Calculated properties

DFT (PBEsol) gives tetragonal ScZrTi2Bi2 (I4mm) a DOS near E_F (about ±0.2 eV) of 0.823 states/eV per atom, a Voigt–Reuss–Hill shear modulus of 46.39 GPa, a modulus of elasticity (Hill average) of 120.8 GPa, an elastic stiffness constant C11 of 134.9 GPa, an elastic stiffness constant C12 of 80.72 GPa and an elastic stiffness constant C13 of 80.23 GPa.

DFT (PBEsol) predicts that rhombohedral ZrNb2Si2C5 (R3m) has a DOS near E_F (about ±0.2 eV) of 0.380 states/eV per atom.

HSE06 hybrid DFT gives rhombohedral Ge5C3 (R3m) a DOS near E_F (about ±0.2 eV) of 0.116 states/eV per atom, a Voigt–Reuss–Hill shear modulus of 30.85 GPa, a modulus of elasticity (Hill average) of 80.97 GPa, an elastic stiffness constant C11 of 270.2 GPa, an elastic stiffness constant C12 of 65.83 GPa and an elastic stiffness constant C13 of 4.70 GPa.

HSE06 hybrid DFT predicts that orthorhombic NiAu2CuSn2 (Immm) (8 GPa) has a DOS near E_F (about ±0.2 eV) of 0.294 states/eV per atom.

DFT-LDA gives tetragonal TiNb2N (P4/nmm) a DOS near E_F (about ±0.2 eV) of 0.722 states/eV per atom.

r2SCAN meta-GGA predicts that rhombohedral PdNiO2 (R-3m) has a DOS near E_F (about ±0.2 eV) of 0.607 states/eV per atom and a mean Fermi speed of 2.973 10⁵ m/s.

r2SCAN meta-GGA predicts that orthorhombic WRuCoNi (Pmmm) ((001) biaxial strain, ε = +2%) has a DOS near E_F (about ±0.2 eV) of 0.662 states/eV per atom, a mean Fermi speed of 3.546 10⁵ m/s, a DOS spin polarization near E_F of 24.15 %, a maximum local spin moment of 1.333 μB, a strain energy E_s of 12.68 meV per atom and a mean biaxial stress (tension positive) of 7.684 GPa.

r2SCAN meta-GGA predicts that tetragonal TiRh4 (I4/m) has a DOS near E_F (about ±0.2 eV) of 0.703 states/eV per atom, an intraband plasma frequency ω_p (isotropic average) of 3.854 eV, an in-plane Drude plasma frequency of 3.885 eV, a c-axis Drude plasma frequency of 3.791 eV, a directionally averaged resistivity–mean free path product of 12.85 10⁻¹⁶ Ω m² and an in-plane ρ_0 × λ (⊥ c) of 12.61 10⁻¹⁶ Ω m².

WC predicts that tetragonal Mg4RhPd (P4/mmm) has a DOS near E_F (about ±0.2 eV) of 0.356 states/eV per atom.

r2SCAN+rVV10 predicts that tetragonal SrPdGa3 (I4mm) (using the SrPdAl3 cell parameters) has a DOS near E_F (about ±0.2 eV) of 0.393 states/eV per atom.

HISS predicts that orthorhombic FeMn3B2 (Fmm2) has a DOS near E_F (about ±0.2 eV) of 0.233 states/eV per atom.

HSEsol gives tetragonal YPdGa6 (P4/mmm) (remark: doubtful) a DOS near E_F (about ±0.2 eV) of 0.245 states/eV per atom.

r2SCAN+rVV10 gives trigonal NbSnSeTe3 (P3m1) (remark: doubtful: two programs disagree under rVV10) a DOS near E_F (about ±0.2 eV) of 0.780 states/eV per atom.

DFT (PBEsol) predicts that η-AuSn4 (Ccce) (ε_[001] = +1.6%, uniaxial) has a DOS near E_F (about ±0.2 eV) of 0.451 states/eV per atom, a strain energy E_s of 1.133 meV per atom and a stress along the uniaxial loading direction (positive for tension) of 0.962 GPa.

HSE12s predicts that tetragonal VAu (P4/nmm) (16 GPa) has a DOS near E_F (about ±0.2 eV) of 0.542 states/eV per atom, a DOS spin polarization near E_F of -33.96 % and a maximum local spin moment of 1.419 μB.

N12 gives AuSbSe2 (R-3m) (on the lattice of AuIrSe2) a DOS near E_F (about ±0.2 eV) of 0.094 states/eV per atom.

DFT-LDA gives tetragonal Cd4SnSe5 (I4/mmm) (ε_[110] = +2%, uniaxial) a DOS near E_F (about ±0.2 eV) of 0.189 states/eV per atom, a strain energy E_s of 2.642 meV per atom and a stress along the uniaxial loading direction (positive for tension) of 1.905 GPa.

AM05 gives Hf2As2Se (P-3m1) a DOS near E_F (about ±0.2 eV) of 0.050 states/eV per atom.

DFT (PBEsol) predicts that W2Nb3C5 (P-6m2) has a DOS near E_F (about ±0.2 eV) of 0.523 states/eV per atom, a Voigt–Reuss–Hill shear modulus of 175.2 GPa, a modulus of elasticity (Hill average) of 446.5 GPa, an elastic stiffness constant C11 of 558.7 GPa, an elastic stiffness constant C12 of 214.1 GPa and an elastic stiffness constant C13 of 157.2 GPa.

OFR2 predicts that tetragonal AuLiCu2 (P4/mmm) has a DOS near E_F (about ±0.2 eV) of 0.280 states/eV per atom and a mean Fermi speed of 8.168 10⁵ m/s.

r2SCAN meta-GGA predicts that Nb2Si (I4/mcm) has a DOS near E_F (about ±0.2 eV) of 0.638 states/eV per atom, a Voigt–Reuss–Hill shear modulus of 103.5 GPa, a modulus of elasticity (Hill average) of 265.2 GPa, an elastic stiffness constant C11 of 315.2 GPa, an elastic stiffness constant C12 of 138.1 GPa and an elastic stiffness constant C13 of 152.5 GPa.

DFT (PBEsol) gives SrLaIr (Cmcm) (on the lattice of SrLaCo) a DOS near E_F (about ±0.2 eV) of 0.671 states/eV per atom.

DFT (PBEsol) gives tetragonal Sc2Hf2BiSb (I4mm) a DOS near E_F (about ±0.2 eV) of 0.920 states/eV per atom.

DFT (PBEsol) gives Heusler MnCo2Si (Fm-3m) ((110) biaxial strain, ε = +1.5%) a DOS near E_F (about ±0.2 eV) of 0.311 states/eV per atom, a mean Fermi speed of 5.013 10⁵ m/s, a DOS spin polarization near E_F of 98.79 %, a maximum local spin moment of 2.933 μB, a strain energy E_s of 6.733 meV per atom and a mean biaxial stress (tension positive) of 6.486 GPa. In experiments on unstrained MnCo2Si (Heusler, Fm-3m), the ordered moment is 3.57 μB (for Mn).

DFT (PBEsol) predicts that tetragonal Ag4IrCu (I422) (using the Mg4IrCu cell parameters) has a DOS near E_F (about ±0.2 eV) of 0.540 states/eV per atom, an intraband plasma frequency ω_p (isotropic average) of 3.314 eV, an in-plane Drude plasma frequency of 3.236 eV, a c-axis Drude plasma frequency of 3.464 eV, a directionally averaged resistivity–mean free path product of 20.70 10⁻¹⁶ Ω m² and an in-plane ρ_0 × λ (⊥ c) of 21.54 10⁻¹⁶ Ω m².

WC predicts that ScSn (Cmcm) has a DOS near E_F (about ±0.2 eV) of 0.592 states/eV per atom and a mean Fermi speed of 4.234 10⁵ m/s.

HSE12s+SOC predicts that rhombohedral NiCuAl2 (R3m) has a DOS near E_F (about ±0.2 eV) of 0.247 states/eV per atom and a mean Fermi speed of 8.003 10⁵ m/s.

HSE06 hybrid DFT gives orthorhombic Hf3Mo (Immm) (using the Ti3Mo cell parameters) a DOS near E_F (about ±0.2 eV) of 0.706 states/eV per atom and a mean Fermi speed of 4.905 10⁵ m/s.

DFT (PBEsol) predicts that NiAs-type TiS has a DOS near E_F (about ±0.2 eV) of 0.560 states/eV per atom and a mean Fermi speed of 2.758 10⁵ m/s.

r2SCAN+D3(BJ) predicts that Mo ((110) biaxial strain, ε = -1.6%) has a DOS near E_F (about ±0.2 eV) of 0.569 states/eV per atom, a mean Fermi speed of 8.524 10⁵ m/s, an intraband plasma frequency ω_p (isotropic average) of 9.001 eV, a directionally averaged resistivity–mean free path product of 5.960 10⁻¹⁶ Ω m², a strain energy E_s of 12.86 meV per atom and a mean biaxial stress (tension positive) of -8.570 GPa. When Mo (Im-3m) is measured, the product of resistivity and mean free path is 7.7 10⁻¹⁶ Ω m² (film, 295 K, by Fuchs' model, Fuchs-Sondheimer fit of resistivity against thickness). When unstrained Mo (Im-3m) is measured, the plasma energy is 7.46 eV (by Drude fit to optical constants).

HSE12s gives tetragonal BaLaO (P4/nmm) a DOS near E_F (about ±0.2 eV) of 0.979 states/eV per atom, a Voigt–Reuss–Hill shear modulus of 10.93 GPa, a modulus of elasticity (Hill average) of 28.08 GPa, an elastic stiffness constant C11 of 58.22 GPa, an elastic stiffness constant C12 of 0.79 GPa and an elastic stiffness constant C13 of 11.98 GPa.

HSE06 hybrid DFT predicts that Sc2AlSi2 (P4/mbm) (remark: doubtful) has a DOS near E_F (about ±0.2 eV) of 0.249 states/eV per atom.